{"formula": "monoclinic SnBeAsP", "sg": "Cc", "xc": "HSE06", "mean atomic volume [Å³ per atom]": 20.9}
{"formula": "Sm2MnRhO6", "sg": "P21/c", "xc": "r2SCAN+U", "mean atomic volume [Å³ per atom]": 11.8}
{"formula": "tetragonal ordered AlAs0.5P0.5", "sg": "I-42d", "xc": "HSE06+D3", "mean atomic volume [Å³ per atom]": 20.9}
{"formula": "tetragonal SnTe", "sg": "I4/m", "xc": "r2SCANh", "mean atomic volume [Å³ per atom]": 36.1, "observed": "SnTe (Fm-3m): volume = 31.55 Å³/atom (diffraction)"}
{"formula": "monoclinic MoTl2O4", "sg": "C2", "xc": "r2SCAN+rVV10", "mean atomic volume [Å³ per atom]": 18.6, "observed": "MoTl2O4 (P-3m1): volume = 19.68 Å³/atom (350 K, diffraction)"}
{"formula": "orthorhombic ordered NaSn0.5Ge0.5P", "sg": "Pmc21", "xc": "r2SCAN+rVV10", "mean atomic volume [Å³ per atom]": 23.2}
{"formula": "monoclinic Mg7Ac4Ge6", "sg": "C2/m", "xc": "r2SCAN", "mean atomic volume [Å³ per atom]": 25.4}
{"formula": "monoclinic SnIrGe", "sg": "C2/m", "xc": "r2SCAN", "mean atomic volume [Å³ per atom]": 18.8}
{"formula": "Co8Ir", "sg": "I4/mmm", "xc": "r2SCAN", "mean atomic volume [Å³ per atom]": 11.4}
{"formula": "CuSbTe", "sg": "P1", "xc": "r2SCAN", "mean atomic volume [Å³ per atom]": 27.3}
{"formula": "orthorhombic TaTi5AlMnO16", "sg": "Cmm2", "xc": "r2SCAN+U", "mean atomic volume [Å³ per atom]": 10.3}
{"formula": "orthorhombic SnHf", "sg": "Cmcm", "xc": "r2SCAN", "mean atomic volume [Å³ per atom]": 22.6, "observed": "SnHf (P213): volume = 21.88 Å³/atom (diffraction)"}
{"formula": "InZr2C MAX phase", "sg": "P63/mmc", "xc": "r2SCAN", "mean atomic volume [Å³ per atom]": 18.4}
{"formula": "orthorhombic AlK2BrCl4", "sg": "Pbcm", "xc": "r2SCAN+rVV10", "mean atomic volume [Å³ per atom]": 31.5}
{"formula": "hexagonal MoS2", "sg": "P-62c", "xc": "rev-vdW-DF2", "mean atomic volume [Å³ per atom]": 18.7, "observed": "MoS2 (R3m): volume = 17.73 Å³/atom (diffraction)"}
{"formula": "tetragonal AlInCdGeP4", "sg": "I-4", "xc": "HSE06", "mean atomic volume [Å³ per atom]": 22.6}
{"formula": "monoclinic HgAg2GeTeSe3", "sg": "Cm", "xc": "r2SCAN+rVV10", "mean atomic volume [Å³ per atom]": 27.1}
{"formula": "L21 AlZrPd2", "xc": "r2SCAN", "mean atomic volume [Å³ per atom]": 16.6}
{"formula": "monoclinic CsKC4Bi3Se", "sg": "Pm", "xc": "r2SCAN+rVV10", "mean atomic volume [Å³ per atom]": 26.1}
{"formula": "rhombohedral AgK4AsSe", "sg": "R3m", "xc": "r2SCAN+rVV10", "mean atomic volume [Å³ per atom]": 35.5}
{"formula": "trigonal W6Ti12Pb2N21", "sg": "P-3", "xc": "r2SCAN", "mean atomic volume [Å³ per atom]": 11.4}
{"formula": "monoclinic Ir2AcSi2", "sg": "P21/c", "xc": "r2SCAN", "mean atomic volume [Å³ per atom]": 20.0}
{"formula": "Zr2O3", "sg": "P42/nmc", "xc": "r2SCAN", "mean atomic volume [Å³ per atom]": 11.3}
{"formula": "cubic HfCu3Se4", "sg": "P-43m", "xc": "r2SCAN", "mean atomic volume [Å³ per atom]": 23.0}